Calculated properties

HfCo₄Ag [F4̄3m, no. 216], nickel dopant on a cobalt site, 1 out of 16 by GGA-PBEsol => density of states N(E) averaged over approximately EF ± 0.4 eV 1.209 states/eV per atom, degree of spin polarisation around EF -57.08 %, total magnetic moment per cell 16.91 μB, maximum spin magnetic moment on a single atom 1.272 μB
Fe₄Cu₂Al₃Ga₃ [I4/mmm, no. 139] by SevenNet-0 (machine-learned potential) (remark: doubtful: it relaxed to a cell whose proportions differ from the given one's by over 8%) => bulk modulus B 117 GPa
Rb₂HgGeSe₄ [I4̄, no. 82] by DFT-LDA => conduction-band effective mass 0.26 m_e
LiPF₆ [Fm3̄m, no. 225] by r²SCAN+D4 => E_f -2.97 eV/atom; vs measured: LiPF6 (R-3): formation enthalpy = -2296 kJ/mol (298.15 K)
Zr₂Pt₂Se₇Te [P3m1, no. 156], tantalum dopant on a zirconium site (site 1 of 2), 1 out of 6 by HSE06+D3(BJ) => density of states N(E) averaged over approximately EF ± 0.4 eV 0.161 states/eV per atom
FrLuSe₂, film, in (112̄0) orientation,, ca. 8 Å thick, in the ordered crystal's own setting, outermost Fr sites occupied by Rb by r²SCAN => conduction band minimum below the vacuum level 2.05 eV
Ti₄CoRh [P4/mmm, no. 123] by r²SCAN => density of states N(E) averaged over approximately EF ± 0.4 eV 0.745 states/eV per atom
TeSe2 [C2/m], sheet, 1 layer by r²SCAN+rVV10 => VBM depth below vacuum 5.50 eV
EuZnSbF, film, in (100) orientation,, with a thickness of about 8 Å by GGA-PBEsol => conduction band minimum below the vacuum level 2.84 eV
CaPdGa₂Ge(100) surface [I4mm, no. 107], film thickness 4.1 Å by r²SCAN+SOC (remark: doubtful: it includes the strain energy of another functional's geometry) => surface formation energy 1.02 J/m²
B2 KF, bromine dopant on a fluorine site, 1 out of 16 by LDA (VWN) => calculated largest spacing between adjacent energy levels near the Fermi level 5.380 eV, calculated HOMO-LUMO gap 5.380 eV; vs measured: undoped KF (rocksalt, Fm-3m): band gap = 10.7 eV
La₂CoCuO₆(112̄0) surface [R3̄, no. 148], film thickness 5.5 Å by SevenNet-l3i5 (machine-learned potential) => surface formation energy 0.51 J/m²
RuPt₂Au [R3̄m, no. 166] by PET-OMAD-S (machine-learned potential) => E_f 0.07 eV/atom
V₅Si(010) surface [Cmmm, no. 65], film thickness 12.2 Å by HSE12s (remark: doubtful: it includes the strain energy of another functional's geometry) => surface formation energy 3.26 J/m²
Y₃RuAl₃Sn₂(101̄0) surface [P6̄2m, no. 189], film thickness 12.4 Å by vdW-DF2 => density of states N(E) averaged over approximately EF ± 0.2 eV 0.524 states/eV per atom
Bi2Sb2S3Se3 [Pmc21], sheet, 1 layer by r²SCAN+D3(BJ) => conduction-band effective mass 0.17 m_e